First-principles data

Within SevenNet-0+D3(BJ) (machine-learned potential), rhombohedral ordered Ga0.5In1.5O3 (R3) is found to have a volume of 12.2 Å³ per atom.
orthorhombic BN (Fmm2) (biaxially strained by +3% in the (010) plane) was studied in rev-vdW-DF2, where its volume equals 9.6 Å³ per atom. In the lab, unstrained BN (F-43m) shows a volume of 5.91 Å³/atom (diffraction).
Within rev-vdW-DF2, tetragonal BiFeO3 (biaxially strained by +0.8% in the (001) plane) is found to have a total magnetic moment per atom of 0.00 μB per atom. In experiments on BiFeO3 (perovskite), the saturation moment per atom is 0.01 μB (in a saturating field, 5 K, weak ferromagnetism of canted antiferromagnet, epitaxial film, SQUID magnetometry).
Within SevenNet-0 (machine-learned potential), cubic Ba2TiSnO6 (Fm-3m) is found to have a volume of 13.9 Å³ per atom.
tetragonal ordered Ge0.5Si2.5N4 (I-4) (biaxially strained by -1% in the (110) plane) was studied in GFN1-xTB (tight binding), where its volume equals 10.5 Å³ per atom.
Within HSE06@PBE, a 2D sheet of W2MoS5Se (+0.5% uniaxial strain along the shortest lattice vector) (remark: doubtful) is found to have an electron affinity χ of 3.69 eV.
Zr2SnSiO8 (I-4m2) (+1% biaxial strain in the (001) plane) was studied in DFT (PBE), where its perpendicular strain ε⊥ along the (001) normal equals -0.650 %.
Within DFT (PBEsol), IrSn4 (Ccce) (+1.5% biaxial strain in the (001) plane) is found to have a mean density of states in a window of roughly ±0.2 eV centred on EF of 0.399 states/eV per atom and an average in-plane stress (σxx + σyy)/2 (tensile > 0) of 1.378 GPa.
Within DFT (PBEsol), C49 TiSi2 (+1.5% [010] uniaxial strain) is found to have a calculated band gap of 0.00 eV. Measurements on unstrained TiSi2 (C49, Cmcm) find a band gap of 0 eV (metallic, no gap).
tetragonal CuZrWO6 (P4_2nm) ((110) in-plane biaxial strain of +2%, no out-of-plane cell relaxation) was studied in DFT (PBEsol) (remark: doubtful), where its E_strained − E_unstrained equals 11.43 meV/atom.
orthorhombic Cd2SeSO8 (Amm2) was studied in DFT (PBE), where its direction-averaged hole mass mh (harmonic mean) equals 1.732 mₑ.
Within r2SCAN+D3(BJ), trigonal In2Ga2Se3Te (P3m1) (biaxially strained by -1.6% in the (0001) plane) is found to have an E_strained − E_unstrained of 4.625 meV/atom and an average in-plane stress (σxx + σyy)/2 (tensile > 0) of -1.605 GPa.
orthorhombic CaMnSnO4 (Imma) (+1% [100] uniaxial strain) was studied in DFT-LDA, where its largest local magnetic moment (spin contribution) equals 4.370 μB, its E_strained − E_unstrained equals 0.513 meV/atom and its σ (uniaxial, tension positive) equals 1.221 GPa.
tetragonal LaIrSi3 (I4mm) (biaxially strained by -2% in the (001) plane) was studied in r2SCAN meta-GGA, where its perpendicular strain ε⊥ along the (001) normal equals 1.440 %.
Within PET-OMat-S+D3(BJ) (machine-learned potential), hexagonal ordered WS0.5Se1.5 (P-6m2) (P-6m2 ordering, 15% unlike pairs) is found to have a configurational energy (P3m1 ordering taken as zero) of 3.056 meV/atom.
trigonal K2PdC2 (P-3m1) (-1.2% [0001] uniaxial strain) was studied in vdW-DF-cx, where its lowest Γ-point phonon frequency excluding acoustic modes (imaginary reported as negative) equals 49.82 cm^-1.